compound  space group  system  functional  remark  result  experiment
Au₃Cd  Pm3̄m  -  PET-OMAD-S (machine-learned potential)  -  longitudinal wave speed c_L in a polycrystal 3.056 km s⁻¹; speed of sound (shear waves, polycrystal) 1.060 km s⁻¹; Debye temperature Θ_D from the average sound velocity 138.2 K  -
Ba₃CdF₈  Pm3̄m  -  PET-OMAD-S (machine-learned potential)  -  Hill shear modulus 20.68 GPa; Young's modulus E in the Hill approximation 56.57 GPa; highest zone-center phonon frequency of the computed cell 330.9 1/cm; Poisson's ratio (Hill) 0.368; longitudinal wave speed c_L in a polycrystal 4.319 km s⁻¹; speed of sound (shear waves, polycrystal) 1.976 km s⁻¹  -
delafossite AlCuO₂  R3̄m  +1.5% uniaxial strain along [11-20]  TPSS  doubtful  reciprocal of the direction-averaged inverse hole effective mass 2.071 m_0  unstrained AlCuO2 (delafossite 3R, R-3m): hole mass = 0.9 m_e (single crystal, in the basal plane, 300 K, ARPES)
AlGaN₂  P3m1  -  RPBE  -  average volume per atom 11.4 A^3/atom  -
zinc-blende BSb  -  -  PET-OMAD-S (machine-learned potential)  -  average volume per atom 17.8 A^3/atom  -
A15 V3Si  Pm-3n  at 6 GPa  PBEsol  -  average volume per atom 12.2 A^3/atom  V3Si (Pm-3n) at ambient pressure: volume = 13.30 Å³/atom (diffraction)
Tl  P63/mmc  -  r2SCAN  -  average volume per atom 30.1 A^3/atom  volume = 28.57 Å³/atom (297 K, diffraction)
2H-S₂Sn  -  -  r2SCAN0  -  calculated E_gap 2.94 eV  band gap = 2.3 eV (hexagonal)
YScB4  Pmmm  -  PET-OMAD-S (machine-learned potential)  -  Hill shear modulus 157.5 GPa; Young's modulus E in the Hill approximation 358.5 GPa; highest zone-center phonon frequency of the computed cell 768.1 1/cm; Poisson's ratio (Hill) 0.138; longitudinal wave speed c_L in a polycrystal 9.120 km s⁻¹; speed of sound (shear waves, polycrystal) 5.909 km s⁻¹  -
SrZn5  P6/mmm  on the lattice of LaZn5  PBEsol  -  mean nearest-neighbor separation 2.688 angstrom; average nearest-neighbor distance at the 18-coordinate Sr site 3.300 angstrom  -
NaP₂Ta  R3̄m  -  r2SCAN  -  theoretical density 5.750 g/cm^3; mean nearest-neighbor separation 2.622 angstrom; length of lattice vector a 3.531 angstrom; c-axis lattice parameter 21.33 angstrom; average nearest-neighbor distance at the 3-coordinate P site 2.530 angstrom  -
hexagonal diamond Si  P63/mmc  at 8 GPa  HSE06@PBE  -  calculated direct band gap 1.923 eV  Si (Fd-3m) at ambient pressure: smallest direct gap = 3.48 eV
C14 Mg₂Sr  P6₃/mmc  on the lattice of BaMg2  PBEsol  -  mean density of states in a window of roughly ±0.4 eV centred on E_F 0.757 states/eV per atom  -
O3-NaO₂Sc  R3̄m  -  HSE06  -  calculated direct band gap 6.613 eV  -
C₂HfVW  R3m  -  PBEsol  -  heat of formation -0.47 eV/atom  -
hawleyite (CdS)  -  at 4 GPa  PBE  -  calculated E_gap 1.14 eV  CdS (zincblende, F-43m) at ambient pressure: band gap = 2.4 eV (300 K, direct)